First-principles data

| Formula | Symmetry | Case | Method | Remark | E_f [eV atom⁻¹] | experiment |
|---|---|---|---|---|---|---|
| SeTeTi | P-3m1, no. 164 | - | RPBE | doubtful: it includes the strain energy of another functional's geometry | -0.73 | - |
| Bi5SbS6 | P3m1 | - | PET-OMAD-S (machine-learned potential) | doubtful: it includes the strain energy of another functional's geometry | -0.28 | - |
| Ca₂GeO₆Zr | Amm2, no. 38 | - | optB86b-vdW | doubtful: it includes the strain energy of another functional's geometry | -2.90 | - |
| B2 AgSc | - | - | DFT (LDA) | - | -0.36 | formation enthalpy = -52.5 kJ/mol, or -0.272 eV/atom |
| RbFeVF6 | Imma | - | PBE+U | - | -3.03 | - |
| CaO₆PbSn₂ | Pmm2, no. 25 | - | MACE-MPA-0 (machine-learned potential) | - | -1.90 | - |
| IPTa | P-6m2, no. 187 | P-6m2-type order, 35% pairs of dissimilar atoms | PBE+D3(BJ) | - | -0.29 | - |
| KGdSiS4 | P21/m | - | PBE+U | - | -1.70 | - |
| AlB₄Cr₃ | Pmmm, no. 47 | - | PET-OMat-S (machine-learned potential) | - | -0.44 | - |
| AlGaIn₂S₆ | Cm, no. 8 | - | MACE-MPA-0+D3(BJ) (machine-learned potential) | - | -0.79 | - |
| Co₂SmSn₂ | P4/nmm, no. 129 | - | DFT-PBE | - | -0.30 | - |
| silver aluminum telluride (AgAlTe₂) | P3m1, no. 156 | - | DFT-PBEsol | - | -0.18 | - |
| cesium bismuthide (Cs₃Bi) | Fm-3m, no. 225 | - | DFT (r2SCAN) | - | -0.49 | - |
| CoNi₃Si₄ | Pm, no. 6 | - | DFT-PBEsol | - | -0.61 | - |
| AlAs₂FeSe₆ | R3m, no. 160 | - | DFT-PBEsol | - | -0.08 | - |
| Al₄As₂NP | Pmm2, no. 25 | - | DFT (LDA) | doubtful: it includes the strain energy of another functional's geometry | -0.05 | - |